formula	symmetry	system	measured	theory	result
MgCdSe2	R3m	on the lattice of MgCdS2	-	SevenNet-0+D3(BJ) (machine-learned potential)	G_Hill 7.07 GPa; aggregate Young's modulus Y (VRH) 20.69 GPa; C11 106.7 GPa; C12 87.37 GPa; C13 83.27 GPa; C33 110.7 GPa
tetragonal hafnium oxide	P42/nmc, No. 137	-	HfO2 (P21/c): shear modulus = 109.2 GPa (powder, sonic resonance at room temperature); HfO2 (monoclinic, P21/c): Young's modulus = 246 GPa (ceramic, 298 K)	SevenNet-l3i5+D3(BJ) (machine-learned potential)	G_Hill 67.23 GPa; aggregate Young's modulus Y (VRH) 179.8 GPa; C11 365.6 GPa; C12 229.7 GPa; C13 60.90 GPa; C33 289.2 GPa
GaPO4	I-4	on the lattice of AlPO4	-	r²SCAN	G_Hill 20.27 GPa; aggregate Young's modulus Y (VRH) 47.54 GPa; C11 60.34 GPa; C12 -12.86 GPa; C13 19.49 GPa
rhombohedral PbSiGe2	R3m, No. 160	-	-	PET-MAD-S 1.6 (machine-learned potential)	G_Hill 28.07 GPa; aggregate Young's modulus Y (VRH) 72.06 GPa; C11 92.91 GPa; C12 35.80 GPa; C13 33.20 GPa; C33 109.9 GPa
trigonal Cu2ScGaO4	P-3m1, No. 164	-	-	GGA-PBEsol	G_Hill 50.16 GPa; aggregate Young's modulus Y (VRH) 135.7 GPa; C13 109.0 GPa; C33 440.6 GPa; C44 22.89 GPa
hexagonal Nb2CrCo3	P63/mmc, No. 194	-	-	PET-OMat-S (machine-learned potential)	G_Hill 96.77 GPa; aggregate Young's modulus Y (VRH) 250.1 GPa; C11 344.8 GPa; C12 133.1 GPa; C13 123.8 GPa; C33 357.2 GPa
monoclinic LiBi8InTe14	P2/m, No. 10	-	-	PET-OMat-S+D3(BJ) (machine-learned potential)	G_Hill 19.13 GPa; aggregate Young's modulus Y (VRH) 49.74 GPa; Poisson's ratio (Voigt–Reuss–Hill average) 0.300
orthorhombic GaSBr	Pmmn, No. 59	-	-	DFT-LDA	G_Hill 22.62 GPa; aggregate Young's modulus Y (VRH) 54.56 GPa; Poisson's ratio (Voigt–Reuss–Hill average) 0.206
tetragonal SrBeTiPb2	P4/nmm, No. 129	-	-	PET-OMat-S (machine-learned potential)	G_Hill 21.74 GPa; aggregate Young's modulus Y (VRH) 56.98 GPa; C11 67.59 GPa; C12 48.72 GPa; C13 32.97 GPa; C33 86.54 GPa
cubic LiRhAl2	Fm-3m, No. 225	-	-	PET-OMat-S (machine-learned potential)	G_Hill 51.00 GPa; aggregate Young's modulus Y (VRH) 133.8 GPa; C11 143.9 GPa; C12 105.5 GPa; C44 95.71 GPa; Poisson's ratio (Voigt–Reuss–Hill average) 0.311
CdSiBi2	P3m1	-	-	MACE-MPA-0 (machine-learned potential)	G_Hill 2.11 GPa; aggregate Young's modulus Y (VRH) 6.18 GPa; C11 29.86 GPa; C12 28.31 GPa; C13 27.72 GPa; C33 44.73 GPa
tetragonal ThRu2Ge2	I4/mmm, No. 139	-	-	PET-OMat-S (machine-learned potential)	G_Hill 69.33 GPa; aggregate Young's modulus Y (VRH) 180.9 GPa; C11 241.1 GPa; C12 140.0 GPa; C13 101.2 GPa; C33 229.0 GPa
rock salt potassium fluoride	-	-	shear modulus = 17 GPa (rocksalt), Young's modulus = 42.58 GPa (NaCl structure, polycrystal, 298 K, Voigt-Reuss-Hill average of single-crystal constants, from single-crystal elastic constants), C11 = 64.85 GPa (single crystal, 298 K), C12 = 14.6 GPa (NaCl type, single crystal, 298 K), C44 = 12.32 GPa (cubic, single crystal, 295 K), Poisson's ratio = 0.275 (rock salt, 295 K, Hill average of single-crystal constants, ultrasonic pulse)	PET-OMAD-S (machine-learned potential)	G_Hill 17.92 GPa; aggregate Young's modulus Y (VRH) 45.15 GPa; C11 66.09 GPa; C12 13.95 GPa; C44 13.88 GPa; Poisson's ratio (Voigt–Reuss–Hill average) 0.260
Sr2WReO6	Fm-3m	-	-	MACE-MPA-0 (machine-learned potential)	G_Hill 55.44 GPa; aggregate Young's modulus Y (VRH) 148.1 GPa; C11 258.0 GPa; C12 96.28 GPa; C44 42.88 GPa; Poisson's ratio (Voigt–Reuss–Hill average) 0.336
tetragonal ScBiAl2O6	P4/mmm, No. 123	-	-	DFT-LDA	G_Hill 133.9 GPa; aggregate Young's modulus Y (VRH) 334.7 GPa; C11 394.0 GPa; C12 147.4 GPa; C13 132.3 GPa
rhombohedral LiAgTa2O6	R3, No. 146	-	-	MACE-MPA-0 (machine-learned potential)	G_Hill 64.76 GPa; aggregate Young's modulus Y (VRH) 163.0 GPa; C11 208.6 GPa; C12 61.05 GPa; C13 68.88 GPa; C33 197.0 GPa
rhombohedral Cu2NiAg	R3m, No. 160	-	-	EAM (force field)	G_Hill 28.22 GPa; aggregate Young's modulus Y (VRH) 78.36 GPa; C11 159.2 GPa; C12 92.81 GPa; C13 86.45 GPa; C33 208.4 GPa
hexagonal Ba3SeTe2	P-6m2, No. 187	constrained to the Pb3SeTe2 lattice	-	MACE-MPA-0 (machine-learned potential)	G_Hill 24.48 GPa; aggregate Young's modulus Y (VRH) 65.87 GPa; C11 85.21 GPa; C12 60.29 GPa; C13 60.35 GPa; C33 111.7 GPa
orthorhombic YNiCu	Imma, No. 74	-	-	MACE-MPA-0 (machine-learned potential)	G_Hill 32.76 GPa; aggregate Young's modulus Y (VRH) 88.14 GPa; Poisson's ratio (Voigt–Reuss–Hill average) 0.345; v_L (polycrystal) 4.389 km s⁻¹; polycrystalline shear wave velocity 2.133 km s⁻¹; Debye temperature (elastic) 281.8 K
tetragonal Sc2InN3	I4/mmm, No. 139	-	-	SevenNet-l3i5 (machine-learned potential)	G_Hill 108.2 GPa; aggregate Young's modulus Y (VRH) 271.8 GPa; C11 344.9 GPa; C12 104.8 GPa; C13 117.0 GPa; C33 302.9 GPa
trigonal V6PN2	P-31m, No. 162	-	-	MACE-MPA-0 (machine-learned potential)	G_Hill 62.12 GPa; aggregate Young's modulus Y (VRH) 169.0 GPa; C11 264.5 GPa; C12 152.0 GPa; C13 171.1 GPa; C33 306.7 GPa
KSrBr3	P4/mbm	on the lattice of KSrCl3	-	GGA-PBE	G_Hill 7.77 GPa; aggregate Young's modulus Y (VRH) 21.70 GPa; C11 40.70 GPa; C12 38.24 GPa; C13 16.22 GPa
orthorhombic K2AuF5	Cmcm, No. 63	-	-	SevenNet-l3i5+D3(BJ) (machine-learned potential)	G_Hill 4.32 GPa; aggregate Young's modulus Y (VRH) 12.19 GPa
hexagonal La3ScGe3	P-6m2, No. 187	-	-	SevenNet-l3i5 (machine-learned potential)	G_Hill 22.30 GPa; aggregate Young's modulus Y (VRH) 58.44 GPa; C11 102.8 GPa; C12 59.37 GPa; C13 44.26 GPa; C33 42.28 GPa